Calculated properties

Crystal & Symmetry & measured & Theory & Remark & Enthalpy of formation [eV/atom] \\
\hline
orthorhombic PtSi & - & formation enthalpy -120 kJ/mol (298.15 K) & B3LYP & - & -0.63 \\
calcite-type FeBO$_{3}$ & - & - & r2SCAN+D3 & D3 may have made this false & -2.14 \\
L21 Ni$_{2}$NbAl & - & - & r2SCAN+D4 & - & -0.45 \\
celestine (SrSO$_{4}$) & Pnma & formation enthalpy -1444.7 kJ/mol, or -2.4956 eV/atom (298 K) & HSE06 & - & -2.32 \\
CeB6 & Pm-3m & formation enthalpy -351.46 kJ/mol (298 K) & HSE06+D3 & - & -0.62 \\
klockmannite CuSe & P6$_{3}$/mmc & formation enthalpy -39.5 kJ/mol (298 K) & OFR2 & - & -0.14 \\
monoclinic BiMnO$_{3}$ & C2/c & - & r2SCAN+U & - & -1.68 \\
monoclinic Eu$_{2}$O$_{2}$(SO$_{4}$) & C2/c & - & RPBE & - & -2.12 \\
beta-NiGa & - & formation enthalpy -91 kJ/mol (B2) & RPBE & - & -0.33 \\
bowieite (Rh$_{2}$S$_{3}$) & - & formation enthalpy -262.47 kJ/mol (298 K) & PBE & - & -0.48 \\
monoclinic KSb & P2$_{1}$/c & formation enthalpy -82.42 kJ/mol, or -0.4271 eV/atom (298.15 K, National Bureau of Standards selected value) & rev-vdW-DF2 & - & -0.46 \\
C15 YFe$_{2}$ & - & - & revPBE & - & -0.06 \\